Task: estimate the r²SCAN+rVV10 result for monoclinic AgF₇Tc (#7).
Answer: ΔH_f -1.96 eV/atom

Task: estimate the AFQMC on the volume (against r²SCAN+rVV10) result for K3TeF (Pm-3m).
Answer: relative change in cell volume on going from DFT to auxiliary-field QMC 0.2 %

Task: estimate the r²SCAN result for tetragonal AgAsBa₂O₆ (#87).
Answer: V/N 13.7 Å³ per atom

Q: What does PBEsol+U+V (U and V by linear response) give for tetragonal Fe₂O₆Re (#136) (element: Fe)?
A: The largest atomic magnetic moment from PBEsol+U+V is 3.87 Bohr magnetons.

Q: What does GGA-PBE give for monoclinic F₆Na₂NiPd (#14)?
A: The ΔH_f is -1.96 eV/atom.

Task: estimate the r²SCAN+U result for hexagonal CoCsF₃ (#194).
Answer: V/N 18.1 Å³ per atom
Experiment gives CoCsF3 (R-3m) a volume of 16.69 Å³/atom (diffraction).

Q: What does HSE give for cubic AgAlF₆Tl₂ (#225)?
A: The calculated E_g^dir is 5.02 eV, the crystal density is 6.87 g/cm³ and the energy relative to competing phases is -21 meV/atom.

Q: What does PBEsol+U+V give for monoclinic AgCrF₃ (#15) (element: Cr)?
A: The average U value from linear response theory is 6.85 eV, the linear-response inter-site V averaged over the ligands is 1.07 eV and the fraction of d character at the top of the valence band in PBEsol+U+V is 68 %.

Q: What does r²SCAN give for YMgScSe4 (Imma) (gap: own, wavelength: 589, thickness: 500)?
A: The calculated absorption onset relative to the band gap is 0.60 eV, the calculated E_P at the smallest direct gap is 0.05 eV, the refractive index n (λ = 589 nm) is 2.90 and the birefringence at 589 nm is 0.111.

Q: What does GGA-PBE give for ferroelectric sodium nitrite?
A: The ΔH_f is -0.88 eV/atom.
When it is measured, the formation enthalpy is -359.4 kJ/mol (298 K).

Q: What does r²SCAN give for rhombohedral Ag₆O₇V₂ (#148)?
A: The V/N is 15.4 Å³ per atom.

Task: estimate the r²SCAN+rVV10 result for hexagonal Mo₃S₃Sn (#176).
Answer: crystal density 6.46 g/cm³, energy relative to competing phases 170 meV/atom, cohesive energy per atom 4.85 eV/atom and DOS at E_F 0.51 per eV per atom

Task: estimate the r²SCAN+U result for triclinic BaCaCo₄O₇ (#1).
Answer: net magnetic moment μ 0.00 μ_B/atom

Q: What does r²SCAN give for monoclinic manganese(III) oxide (#15)?
A: The crystal density is 5.14 g/cm³, the energy relative to competing phases is 25 meV/atom and the cohesive energy per atom is 5.04 eV/atom.
When Mn2O3 (Ia-3) is measured, the cohesive energy is 2267.9 kJ/mol (298.15 K, atomisation enthalpy at 298 K). When Mn2O3 (phase not stated) is measured, the density is 4.89 g/cm³ (298 K).

Q: What does GGA-PBE give for NiP2O6 (C2)?
A: The V/N is 27.9 Å³ per atom.

Task: estimate the GGA-PBE result for monoclinic Al₂CaO₆Si (#5).
Answer: net magnetic moment μ 0.00 μ_B/atom

Q: What does r²SCAN+rVV10 give for orthorhombic AlAs₂In (#26)?
A: The ΔH_f is -0.47 eV/atom.

Q: What does HSE give for trigonal Cd₃O₅Ti (#156)?
A: The net magnetic moment μ is 0.00 μ_B/atom.

Q: What does r²SCAN+D4 give for PH3 (R3m)?
A: The V/N is 16.3 Å³ per atom.

Task: estimate the GGA-PBE result for orthorhombic BeHfIr (#62).
Answer: crystal density 14.34 g/cm³, cohesive energy per atom 6.59 eV/atom and DOS at E_F 0.55 per eV per atom

Task: estimate the r²SCAN result for rhombohedral Cu₉Li₅Ni₆ (#166).
Answer: crystal density 7.08 g/cm³, energy relative to competing phases 59 meV/atom, cohesive energy per atom 3.49 eV/atom and DOS at E_F 0.49 per eV per atom

Q: What does HSE give for trigonal CaI₄Th (#156)?
A: The calculated E_g^dir is 1.22 eV.

Task: estimate the r²SCAN result for Heusler Au₂CeIn.
Answer: net magnetic moment μ 0.00 μ_B/atom

Q: What does r²SCAN+U+rVV10 give for NaFeCl4 (P21/c)?
A: The maximum local moment m_max is 4.01 Bohr magnetons, the μ_0M_s is 0.00 T and the energy of the lowest non-ferromagnetic order relative to the ferromagnetic state is -74.9 meV per magnetic atom.

Task: estimate the r²SCAN result for tetragonal AsMnNTh (#129).
Answer: crystal density 8.20 g/cm³, energy relative to competing phases -181 meV/atom and cohesive energy per atom 5.64 eV/atom

Q: What does r²SCAN+U give for monoclinic CrCuF₆ (#14)?
A: The net magnetic moment μ is 0.00 μ_B/atom.

Task: estimate the r²SCAN result for Fe2MoO4 (Imm2).
Answer: net magnetic moment μ 0.00 μ_B/atom
Measurements on Fe2MoO4 (inverse spinel, Fd-3m) find a saturation moment per atom of 0.0257 μB (0 K).

Task: estimate the GGA-PBE result for tetragonal IrRu₅Si₄ (#123) (treated as non-magnetic).
Answer: G 125 GPa and Young's modulus E 326 GPa

Q: What does r²SCAN+rVV10 give for NaNbV2O8 (Pmn21)?
A: The net magnetic moment μ is 0.00 μ_B/atom.

Q: What does HSE give for TiOF (I41md)?
A: The E_g^HSE06 is 1.97 eV.

Q: What does r²SCAN give for cubic CaIrLi (#216)?
A: The V/N is 21.6 Å³ per atom.

Q: What does r²SCAN give for tetragonal CoPPd₅ (#123)?
A: The net magnetic moment μ is 0.42 μ_B/atom.